Calculated properties

## Al2PAs (space group P-4m2)
rev-vdW-DF2 results
remark: without LO-TO splitting
highest zone-center phonon: 404 cm⁻¹

## ReW3Se7Te (space group P3m1)
rVV10 results
bulk modulus: 48 GPa

## Mn3S2Se (space group P63mc)
r2SCAN meta-GGA results
remark: doubtful
formation energy: -0.99 eV per atom

## Rb2InBiBr6 (rubidium indium bismuth bromide) (space group Fm-3m)
DFT (PBEsol) results
calculated band gap: 0.23 eV

## TlCrF6 (thallium chromium fluoride) (space group R-3), -0.75% biaxial strain in the (0001) plane
DFT-LDA results
volume: 12.3 Å³ per atom

## In4Al2NAs5 (space group P3m1), -2% biaxial strain in the (0001) plane
r2SCAN meta-GGA results
strain normal to the (0001) plane: 1.078 %

## Ti-Mo-Al compound Ti3MoAl2 (space group P4/mmm), at 4 GPa
HSE06 hybrid DFT results
calculated band gap: 0.00 eV

## Ti2FePdSb2 (titanium iron palladium antimonide) (space group I-42d), at 2.5 GPa
HSE06 hybrid DFT results
lattice constant a: 5.974 Å
lattice constant c: 11.79 Å
density: 7.916 g/cm³
mean distance to the nearest neighbour: 2.537 Å
shortest distance from Sb to its first shell of neighbours: 2.531 Å
longest distance from Sb to its first shell of neighbours: 3.177 Å

## Ir4Rh4Zn4Al3Ga (space group P-42m)
HSE06 hybrid DFT results
calculated band gap: 0.00 eV

## Mn2NiAl2B2 (manganese nickel aluminum boride) (space group Cmmm)
SevenNet-0 (machine-learned potential) results
remark: doubtful: it relaxed to a cell whose proportions differ from the given one's by over 8%; without LO-TO splitting
highest zone-center phonon: 632 cm⁻¹

## WHfO4 (space group P4/nbm)
rMS-RPBEl results
remark: doubtful: it includes the strain energy of another functional's geometry
formation energy: -2.13 eV per atom

## ScAl2Ga2N5 (scandium aluminum gallium nitride) (space group Imm2), Imm2 order with 40% unlike pairs
HSE06 hybrid DFT results
lattice constant a: 4.519 Å
lattice constant b: 22.62 Å
lattice constant c: 3.195 Å
density: 4.436 g/cm³
mean distance to the nearest neighbour: 1.937 Å

## elemental sulfur (space group C2/c), +4.5% shear strain between [010] and [001]
r2SCAN meta-GGA results
calculated band gap: 2.09 eV
observed: unstrained S (native sulfur, Fddd): band gap = 2.6 eV (approximate)

## MgZn2O3 (magnesium zinc oxide) (space group P3m1), +1.2% uniaxial strain along [11-20]
DSH results
calculated smallest direct gap: 4.431 eV
observed: MgZn2O3 (alloy, P63mc): band gap = 3.99 eV (film, optical transmission)

## RbTl3I4 (space group Cmmm)
vdW-DF3-opt1 results
volume: 42.5 Å³ per atom

## VTiSi4 (vanadium titanium silicide) (space group F222)
r2SCAN meta-GGA results
volume: 13.2 Å³ per atom

## AgGe2Te3 (space group C2/c), +2% biaxial strain in the (010) plane
r2SCAN meta-GGA results
volume: 26.2 Å³ per atom

## Sc2Ti2O7 (space group Fd-3m)
r2SCAN0 results
calculated band gap: 5.00 eV

## La-Ga compound LaGa3 (space group I4/mmm)
DFT (PBEsol) results
formation energy: -0.49 eV per atom

## Cd4SSe2Te (space group P2/m)
PET-OMAD-S (machine-learned potential) results
formation energy: -0.40 eV per atom

## Pu-Co compound PuCo2 (space group Fd-3m)
optB86b-vdW results
remark: doubtful: the run may have ended in a false, metastable or unconverged electronic or spin state
density of states within about 0.2 eV of the Fermi level: 3.229 states/eV per atom
largest spin moment on one atom: 0.000 μB

## AgCu2GaSe4 (space group I-42m)
PBEsol+D3(BJ) results
density of states within about 0.2 eV of the Fermi level: 0.656 states/eV per atom

## PuGe3 (plutonium germanide) (space group Pm-3m)
HISS results
remark: not the ground state
volume: 19.2 Å³ per atom

## Ti2CoSi2 (titanium cobalt silicide) (space group P4/mbm)
HSE06 hybrid DFT results
volume: 13.4 Å³ per atom

## Li-Y-Cu compound LiY2Cu2 (space group P4/mbm), at 8 GPa
AM05 results
remark: doubtful
density of states within about 0.2 eV of the Fermi level: 0.739 states/eV per atom

## V6RuPd (space group Pm-3)
DFT-LDA results
remark: doubtful: it includes the strain energy of another functional's geometry
formation energy: -0.20 eV per atom

## Si2Te (space group Cmcm)
r2SCAN+rVV10 results
lattice constant a: 3.977 Å
lattice constant b: 20.37 Å
lattice constant c: 3.832 Å
density: 3.933 g/cm³
mean distance to the nearest neighbour: 2.418 Å

## Sc5Ge3 (space group P63/mcm), +2.4% uniaxial strain along [1-100]
HISS results
volume: 20.2 Å³ per atom

## Ga4TeSeS2, sheet
MS2 results
remark: doubtful
ionization energy: 5.66 eV

## SrCuO6I (space group P-31c), -3% biaxial strain in the (0001) plane, other dimensions held
PBEsol+DMFT results
calculated band gap: 2.14 eV

## COSe (space group R3m)
r2SCAN+D3(BJ) results
hole mass (harmonic mean over directions): 2.335 m_e

## Ti-W-Mo-Al compound TiW2Mo4Al (space group R3m), -1% uniaxial strain along [0001]
PET-OMat-S (machine-learned potential) results
volume: 15.7 Å³ per atom